First-principles data

When Pt7Ni [No. 225] (-2% [111] uniaxial strain) is calculated with HSE06 (remark: doubtful), the mean atomic volume is 14.8 Å^3/atom.

When TaNi7 [No. 187] is calculated with LDA, the mean atomic volume is 10.8 Å^3/atom.

We ran PBEsol on Y4HfPt5 [No. 123] and found that its mean atomic volume is 20.0 Å^3/atom.

We ran PBEsol on TiSe [Pnma] and found that its mean atomic volume is 16.8 Å^3/atom. Measurements on it find a volume of 17.56 Å³/atom (diffraction).

We ran r2SCAN on PtTa2O6 [P42/mnm] and found that its mean atomic volume is 12.0 Å^3/atom.

We ran PBEsol on SnSi2 [Pm] and found that its mean atomic volume is 24.3 Å^3/atom.

When Co6Cu2AgAl6 [No. 69] is calculated with PET-OMat-S (machine-learned potential), the mean atomic volume is 12.7 Å^3/atom.

We ran r2SCAN on Mg3WPd12 [P4/mmm] (at 6 GPa) and found that its mean atomic volume is 14.6 Å^3/atom.

We ran PET-OMAD-S (machine-learned potential) on GeHfO3 [Pm-3m] (at 6 GPa) and found that its mean atomic volume is 12.9 Å^3/atom.

When W3Sn [Pm-3n] is calculated with PBEsol, the mean atomic volume is 16.5 Å^3/atom.

When NbRu5NiAl5 [No. 119] is calculated with PBEsol, the mean atomic volume is 13.4 Å^3/atom.

When Ru2Si [No. 225] is calculated with r²SCAN-L, the mean atomic volume is 14.8 Å^3/atom.

We ran optB88-vdW on HfTiMoPd [No. 99] and found that its mean atomic volume is 17.0 Å^3/atom.

We ran PBEsol on Zn4ScAlO7 [P63/mmc] and found that its mean atomic volume is 11.3 Å^3/atom.

We ran SG4 on Mg6Si2NF [No. 225] (biaxial ε∥ = -1.6%, (111) plane) and found that its mean atomic volume is 15.1 Å^3/atom.

We ran r²SCAN+D3(BJ) on TiSn2Te6 [R-3] (R3 order with 67% unlike pairs) and found that its mean atomic volume is 30.6 Å^3/atom.

When CeY3Rh4P4 [No. 5] (biaxial ε∥ = -1%, (001) plane) is calculated with r2SCAN, the mean atomic volume is 18.5 Å^3/atom.

When Cs2UCl6 [No. 164] is calculated with PBEsol, the mean atomic volume is 32.0 Å^3/atom. When it is measured, the volume is 32.61 Å³/atom (diffraction).

We ran MACE-MPA-0 (machine-learned potential) on In2CN2O2 [P63/mmc] and found that its mean atomic volume is 12.9 Å^3/atom.

We ran r2SCAN on ZrTaW2C4 [No. 12] (under 4.5 GPa) and found that its mean atomic volume is 11.0 Å^3/atom.

When Sr2Ag2MnO2Se2 [No. 139] is calculated with r2SCAN, the mean atomic volume is 18.7 Å^3/atom.

When CuRh5Al9 [R3] is calculated with r2SCAN, the mean atomic volume is 15.2 Å^3/atom.

We ran r2SCAN on Mn5Fe2Ni7 [No. 123] (biaxial ε∥ = +3.6%, (001) plane) and found that its mean atomic volume is 12.7 Å^3/atom.

When rock-salt CdS [Fm-3m] (at 2.5 GPa) is calculated with WC, the mean atomic volume is 19.2 Å^3/atom. In experiments on CdS (F-43m) at ambient pressure, the volume is 24.81 Å³/atom (diffraction).